* ordered Hf0.5Zr0.5O2 (P-1, triclinic): r²SCAN volume per atom 11.7 Å3/atom
* VGaO4 (I41md, tetragonal): r2SCAN+U volume per atom 9.8 Å3/atom
* Al4NiLi2 (Cmcm, orthorhombic): r²SCAN volume per atom 15.2 Å3/atom
* Pd3LiGe2O6 (C2/m, monoclinic): r²SCAN volume per atom 10.8 Å3/atom
* PtNi4 (I4/m, tetragonal): r²SCAN volume per atom 11.6 Å3/atom
* Au2BaO4 (I41/a, tetragonal): r2SCANh volume per atom 15.2 Å3/atom [lab value: volume = 15.14 Å³/atom (diffraction)]
* ReVS4 (Pbcm, orthorhombic): r2SCAN+rVV10 volume per atom 17.3 Å3/atom
* TiGe3 (Pm-3m): GGA-PBEsol volume per atom 16.4 Å3/atom